Simulation summary

Formula, Space group, System, observed, Functional, Remark, Result
orthorhombic silicon diselenide, -, "W on the Si site, 1 in 16", undoped SiSe2 (phase not stated): band gap 2.4 eV, GW (G₀W₀@r2SCAN), -, calculated width of the largest electronic gap close to EF 1.565 eV; calculated energy gap between occupied and unoccupied states 1.424 eV
rhombohedral SmTlS2, "R-3m, rhombohedral", -, -, hybrid DFT (HSE06), -, calculated band-gap energy 0.00 eV
hexagonal BaSrPt8B2, "P6/mmm, hexagonal", "C on the B site, 1 in 6", -, hybrid DFT (HSE06), -, average DOS within approximately ±0.4 eV of the Fermi level 0.320 states/eV per atom
SiP, R3m, "sheet, 2 layers", bulk SiP (Cmc21): band gap 1.71 eV, HSE06+D3, -, calculated band-gap energy 1.66 eV
Mg2Si, Fm-3m, "Bi substituting for Si, 1 in 16", -, DFT (r2SCAN), doubtful, ΔE_sub 0.09 eV
tetragonal Mg2IrSi2, "P4/mbm, tetragonal", "neutral Si-on-Mg antisite, 40-atom cell", -, DFT-PBEsol, -, average DOS within approximately ±0.4 eV of the Fermi level 0.203 states/eV per atom
monoclinic Ir5Al6, "C2/m, monoclinic", "Zn on the Al site (12-fold site), 1 in 18", -, MACE-MPA-0 (machine-learned potential), -, ΔE_sub 1.14 eV
HfZrCS, R3m, "neutral Hf vacancy, 28-atom cell, from the pure elements", -, DFT (r2SCAN), -, formation energy 4.96 eV
monoclinic TaGaOCl4, "C2, monoclinic", "sheet, 3 layers", -, rVV10, -, effective mass of electrons 0.70 mₑ
cubic Ni3CuO, "Pm-3m, cubic", "neutral Ni-on-Cu antisite, 40-atom cell", -, MS1, doubtful, total magnetic moment per cell 6.966 μ_B
cubic TiMo2Al, "F-43m, cubic", "(110)-oriented surface, 6.6 Å film", -, hybrid DFT (HSE06), doubtful: it includes the strain energy of another functional's geometry, E_surf 2.38 J m-2
trigonal Mg3Sc9O2, "P-3m1, trigonal", -, -, hybrid DFT (HSE06), -, average DOS within approximately ±0.4 eV of the Fermi level 0.665 states/eV per atom
stannite Cu2HgSiTe4, -, "Cl on the Te site, 1 in 16", -, DFT-PBEsol, -, ΔE_sub 0.31 eV
monoclinic TiAu9, "C2/m, monoclinic", -, -, PBEsol+DMFT, -, long-time d-shell moment in the paramagnet (maximum over sites) 0.314 μ_B; highest instantaneous on-site magnetic moment of the d electrons 1.685 μ_B; m*/m_band 1.151
tetragonal CaAl2Te4, "P4/nbm, tetragonal", "(100)-oriented surface, 8.0 Å film", -, HSE03, -, calculated band-gap energy 2.55 eV
tetragonal Ti2NiZn5, "I4/mmm, tetragonal", "(100)-oriented surface, 3.8 Å film", -, DFT (r2SCAN), -, average DOS within approximately ±0.2 eV of the Fermi level 0.581 states/eV per atom; maximum local spin moment 1.156 μ_B
monoclinic GeSi12C3, "Cm, monoclinic", "B on the C site (site 1 of 3), 1 in 6", -, DFT-PBEsol, -, average DOS within approximately ±0.4 eV of the Fermi level 0.121 states/eV per atom
hexagonal KPbBi, "P6_3mc, hexagonal", "(10-10)-oriented surface, 12.0 Å film", -, DFT (r2SCAN), -, E_surf 0.52 J m-2
ε-indium monoselenide, "P-6m2, hexagonal", "Re on the In site (site 2 of 2), 1 in 16", -, DFT (LDA), doubtful: it includes the strain energy of another functional's geometry, ΔE_sub 4.31 eV
tetragonal IrPt, "P4/nmm, tetragonal", "(100)-oriented surface, 8.2 Å film", -, vdW-DF3-opt2, -, work function φ 5.50 eV
tetragonal Ta3Nb4Rh, "P4/mmm, tetragonal", "(110)-oriented surface, 9.2 Å film", -, PET-OMat-S (machine-learned potential), -, E_surf 2.11 J m-2
gamma-gallium selenide, "R3m, rhombohedral", "Cr on the Ga site (site 1 of 2), 1 in 14", -, mBEEF, -, total magnetic moment per cell 3 μ_B; maximum local spin moment 3.376 μ_B
tetragonal Ge2Si3, "I-4m2, tetragonal", "As on the Si site (site 2 of 3), 1 in 18", -, hybrid DFT (HSE06), -, calculated width of the largest electronic gap close to EF 0.819 eV; calculated energy gap between occupied and unoccupied states 0.000 eV
monoclinic TaPtSe3Te, "Cm, monoclinic", -, -, HSE06+D3(BJ), -, average DOS within approximately ±0.4 eV of the Fermi level 0.367 states/eV per atom; GH 30.02 GPa; Hill-averaged Young's modulus 75.46 GPa; VRH Poisson's ratio 0.257
Ti5Se4, I4/m, "Pb substituting for Ti (7-fold site), 1 in 15", -, r2SCAN+SOC, -, average DOS within approximately ±0.4 eV of the Fermi level 0.676 states/eV per atom
triclinic RbCrCl3, "P-1, triclinic", "neutral Cr vacancy (4-fold site), 30-atom cell", -, PBEsol+DMFT, not the ground state, long-time d-shell moment in the paramagnet (maximum over sites) 3.946 μ_B; highest instantaneous on-site magnetic moment of the d electrons 4.002 μ_B
tetragonal Ba5Au2O8, "I4/mmm, tetragonal", -, -, SevenNet-l3i5+D3(BJ) (machine-learned potential), -, bulk modulus 80 GPa
tetragonal KC, "I4_1/acd, tetragonal", "P on the C site, 1 in 16", -, hybrid DFT (HSE06), -, ΔE_sub 0.60 eV
hexagonal ScIrGa, "P-62m, hexagonal", "(10-10)-oriented surface, 12.1 Å film", -, TASK, -, average DOS within approximately ±0.2 eV of the Fermi level 0.607 states/eV per atom
tetragonal Ca2PdIn, "P4/mmm, tetragonal", "(110)-oriented surface, 7.4 Å film", -, PET-OMat-S (machine-learned potential), -, E_surf 0.65 J m-2
tetragonal Ir6InAl, "P4/mmm, tetragonal", "neutral Ir-on-Al antisite, 32-atom cell, from the pure elements", -, hybrid DFT (HSE06), doubtful: it includes the strain energy of another functional's geometry, formation energy 0.61 eV
orthorhombic Pb2SeTe, "Pmmn, orthorhombic", "Sb on the Te site, 1 in 8", -, PET-MAD-S 1.6 (machine-learned potential), -, ΔE_sub 1.05 eV